Simulation summary

We ran HSE06 on polar orthorhombic HfO₂ whose cation sites are 6.25% Al and 3.12% Si, with 1.56% of the O sites vacant to compensate (stress-free, Hf₂₉Al₂SiO₆₃ SQS supercell, one configuration) (remark: not checked against measurements; the polar phase is strongly distorted) and found that its lattice constant a is 5.256 Å, its lattice constant b is 4.985 Å and its lattice constant c is 5.038 Å.
When rock salt ZnO with Mg on 25% of the cation sites (stress-free, one quasi-random Zn36Mg12O48 cell) is calculated with PBEsol (remark: not checked against measurements), the lattice constant a is 4.252 Å.
We ran r2SCAN on SrCu2Ge2 (space group I4/mmm) and found that its lattice constant a is 4.247 Å and its lattice constant c is 10.205 Å. Measurements on it find a = 4.28, c = 10.31 Å.
We ran PBEsol on wurtzite-type GaN with magnesium substituted on 25% and tin on 25% of the cation sites (stress-free, Ga₂₄Mg₁₂Sn₁₂N₄₈ SQS supercell, one configuration) (remark: not checked against measurements) and found that its lattice constant a is 3.308 Å and its lattice constant c is 5.330 Å.
We ran RPBE on intermetallic Li₂AgAl (space group F4̄3m) and found that its lattice constant a is 6.387 Å. Measurements on Li2AgAl (F-43m) find a = 6.35 Å (diffraction).
We ran r²SCAN+rVV10 on GaN:Ca,Hf (25 and 25 cat%, respectively), layered hexagonal structure with the layers fixed flat (stress-free, Ga₂₄Ca₁₂Hf₁₂N₄₈ SQS supercell, one configuration) (remark: not checked against measurements) and found that its lattice constant a is 3.600 Å and its lattice constant c is 4.670 Å.
When layered hexagonal (held flat) AlN with In on 8.33% of the cation sites, with the dopants confined to every second basal plane (stress-free, Al44In4N48 cell) is calculated with r2SCAN (remark: not checked against measurements), the lattice constant a is 3.327 Å and the lattice constant c is 4.243 Å.
When (Y, W) co-doped rutile TiO₂ with 2 Y and 1 W on Ti sites in 8 formula units (most stable arrangement identified, unstressed, Imm2 (No. 44), ideal rutile frame with a ≤ b) is calculated with r²SCAN+rVV10 (remark: not checked against measurements), the lattice constant a is 4.753 Å, the lattice constant b is 4.753 Å, the lattice constant c is 3.162 Å, the volume per formula unit is 35.60 Å³ and the largest deviation of a cell angle from 90° is 4.4 degrees.